Q: What does r2SCAN meta-GGA give for orthorhombic YSc2S4 (Cmmm, no. 65)?
A: The computed band gap E_g is 0.0 eV.

Q: What does HSE06 hybrid DFT give for tetragonal LaAgOSe (P4/nmm, no. 129)?
A: The computed band gap E_g is 2.2 eV.

Task: estimate the HSE06 hybrid DFT result for n = 3 Ruddlesden–Popper Sr4Ti3O10.
Answer: computed band gap E_g 3.4 eV
In the lab, Sr4Ti3O10 (I4/mmm) shows a band gap of 3.39 eV (film, 49.3 nm, in the basal plane, ellipsometry and reflectivity).

Q: What does TASK give for monoclinic Be2Ge2Sb3P (C2, no. 5)?
A: The computed band gap E_g is 0.5 eV.

Task: estimate the HSE06 hybrid DFT result for CCl2F2 (Fdd2).
Answer: computed band gap E_g 7.2 eV

Q: What does DD-r²SCANH give for calcium ferrite-type CaAl2O4?
A: The computed band gap E_g is 8.4 eV.

Task: estimate the HSE06 hybrid DFT result for orthorhombic Gd3AlS6 (Cmc2_1, no. 36).
Answer: computed band gap E_g 3.1 eV

Q: What does HSE06 hybrid DFT give for trigonal CaSiTeO6 (P312, no. 149)?
A: The computed band gap E_g is 5.5 eV.

Task: estimate the HSE06 hybrid DFT result for monoclinic RbThF5 (P2_1/c, no. 14).
Answer: computed band gap E_g 9.2 eV

Task: estimate the HSE06 hybrid DFT result for tetragonal Ba2ThTiO6 (P4/mmm, no. 123).
Answer: computed band gap E_g 3.9 eV

Q: What does DD-r²SCANH with spin-orbit coupling give for monoclinic Ag2HgSiTeS3 (Cm, no. 8)?
A: The computed band gap E_g is 1.2 eV.

Task: estimate the evGW0 result for rhombohedral MgTiN2 (R-3m, no. 166).
Answer: computed band gap E_g 1.5 eV